Simulation summary

1. AlInGa2As4 in Pc, 2:2 superlattice: r2SCAN average volume per atom 24.1 Å³/atom
2. Ta4MoWFe2 in P4/mmm, 2:2 superlattice: LDA average volume per atom 14.8 Å³/atom
3. ordered Ta0.25Nb0.75Co in I4mm: r2SCAN average volume per atom 14.1 Å³/atom
4. ZnSiAsP in P-4, 2 + 2 superlattice: PBEsol average volume per atom 20.0 Å³/atom
5. AlB2-type lutetium diboride in P6/mmm: SevenNet-0 (machine-learned potential) average volume per atom 11.3 Å³/atom [experimental value: volume 11.26 Å³/atom (diffraction)]
6. Mn2CoAl in F-43m: PET-OMat-S (machine-learned potential) average volume per atom 11.6 Å³/atom
7. Hf2Ru2SiGe in P-6m2, 2 + 2 superlattice: MS-B86bl average volume per atom 16.1 Å³/atom
8. YCu2Ni2In in Imm2, 1 + 1 superlattice: PBEsol average volume per atom 14.6 Å³/atom
9. V5Cr in Cmmm: r2SCAN average volume per atom 12.9 Å³/atom
10. ordered Pd3Al0.5In0.5 in Fm-3m, 1:1 superlattice: PET-OMat-S (machine-learned potential) average volume per atom 15.7 Å³/atom
11. ZrTa3Sn2 in Fmm2: r2SCAN average volume per atom 20.4 Å³/atom
12. Mo2C in P-3m1: HSEsol average volume per atom 12.1 Å³/atom